crystal  symmetry  system  method  result  measured
ScBiSb₂Se₆  -  neutral V(Sb) (6-fold site) in a sheet, vs. pure elements, 20 atoms/cell  PET-OMAD-S (machine-learned potential)  E_form 2.47 eV  -
rhombohedral Be₂H₄BNO₃F₂  R3, #146  -  r²SCAN-L  calculated largest Eg near the Fermi energy 6.231 eV; calculated HOMO-LUMO gap 6.231 eV  Be2H4BNO3F2 (R32): optical gap 8.12 eV (UV absorption edge)